DFT results

formula; space group; case; functional; remark; result; measured
wurtzite AlN with 12.5% Be on the cation sublattice compensated by V_N on 4.17% of N sites; -; stress-free, Al42Be6N46 SQS supercell, one configuration; HSE06 hybrid DFT; not checked against measurements; "lattice constant a 3.091 Å; lattice constant c 4.933 Å"; -
Mg-doped wurtzite ZnO with Mg on 50% of cation sites; -; stress-free, Zn24Mg24O48 SQS supercell, one configuration; DFT (PBEsol); not checked against measurements; "lattice constant a 3.255 Å; lattice constant c 5.155 Å"; -
CaCu4In; F-43m; -; r2SCAN meta-GGA; -; lattice constant a 7.186 Å; -
polar orthorhombic ZrO2 (space group Pca2₁); -; (011) film, biaxial in-plane strain of -1%; DFT-LDA; not checked against measurements; "lattice constant a 5.161 Å; lattice constant b 5.019 Å; lattice constant c 5.026 Å"; -
LuAu3; Pmmn; axes a < c < b; r2SCAN meta-GGA; -; "lattice constant a 4.953 Å; lattice constant b 6.040 Å; lattice constant c 5.084 Å"; -
Ca-Si co-doped h-BN-like AlN (8.33% Ca, 8.33% Si of cation sites), constrained to be planar; -; on a wurtzite-phase (0001) template at +3% epitaxial strain, single quasirandom Al40Ca4Si4N48 supercell; DFT (PBEsol); not checked against measurements; "lattice constant a 3.243 Å; lattice constant c 4.310 Å"; -
NaAuGe; Imm2; axes a < b < c; r2SCAN meta-GGA; -; "lattice constant a 4.424 Å; lattice constant b 7.235 Å; lattice constant c 7.546 Å"; a = 4.422, b = 7.238, c = 7.531 Å (diffraction, on the paper's own axes)
planar-constrained hexagonal h-ZnO with 16.7% of the cations replaced by Mg; -; on a wurtzite-phase (0001) template at +1% epitaxial strain, single quasirandom Zn40Mg8O48 supercell; r2SCAN+rVV10; not checked against measurements; "lattice constant a 3.264 Å; lattice constant c 4.690 Å"; -
anatase cell of 8 TiO2 units in which scandium replaces 1 of the titanium atoms and chlorine replaces 1 of the oxygen atoms; -; most stable arrangement identified, P1 cell fully relaxed at 0 GPa, ideal anatase axis convention with a ≤ b; DFT (PBEsol); "not checked against measurements; functionals give different space groups"; "lattice constant a 3.806 Å; lattice constant b 3.891 Å; lattice constant c 9.659 Å; volume per formula unit 35.75 Å³; largest deviation of a cell angle from 90° 0.8 degrees"; -
Gd-doped wurtzite AlN with Gd on 8.33% of cation sites; -; (0001) film, +2% epitaxial strain, one Al44Gd4N48 SQS supercell; r2SCAN meta-GGA; not checked against measurements; "lattice constant a 3.236 Å; lattice constant c 4.973 Å"; -
anatase TiO2 with 1 N for O and 1 interstitial H in 16 formula units; -; lowest arrangement found, stress-free, space group Pm, the ideal anatase cell's axes a ≤ b; DFT (PBEsol); not checked against measurements; "lattice constant a 3.768 Å; lattice constant b 3.778 Å; lattice constant c 9.565 Å; volume per formula unit 34.04 Å³; largest deviation of a cell angle from 90° 0.3 degrees"; -
PbSr2Ge2; Cmmm; a < c < b; r2SCAN meta-GGA; -; "lattice constant a 4.027 Å; lattice constant b 15.387 Å; lattice constant c 4.687 Å"; a = 4.024, b = 15.423, c = 4.633 Å (single crystal, single-crystal XRD, on the paper's own axes)
polar orthorhombic ZrO2 (space group Pca2_1) with 3.12% of the cations replaced by Gd and 1.56% of the anions replaced by F; -; stress-free, Zr31GdO63F SQS supercell, one configuration; r2SCAN+rVV10; not checked against measurements; "lattice constant a 5.281 Å; lattice constant b 5.073 Å; lattice constant c 5.098 Å"; -
Hf,C-codoped wurtzite Al0.67Sc0.33N with 2.08% of the cation sites occupied by Hf and 2.08% of the anion sites by C; -; stress-free, Al31Sc16HfCN47 SQS supercell, one configuration; DFT-LDA; not checked against measurements; "lattice constant a 3.270 Å; lattice constant c 4.880 Å"; -
Pca2₁ HfO2 with 12.5% Ce on the cation sites; -; (111) film, -2% epitaxial strain, one Hf28Ce4O64 SQS supercell; r2SCAN meta-GGA; not checked against measurements; "lattice constant a 5.237 Å; lattice constant b 5.054 Å; lattice constant c 5.100 Å"; -
a (100) superlattice of rutile TiO2 and GeO2; -; 1 and 1 cation planes in turn, stress-free, space group Cmmm, the ideal rutile cell's axes; DFT (PBEsol); not checked against measurements; "lattice constant a 4.536 Å; lattice constant b 4.536 Å; lattice constant c 2.890 Å; volume per formula unit 29.73 Å³; largest deviation of a cell angle from 90° 0.2 degrees"; -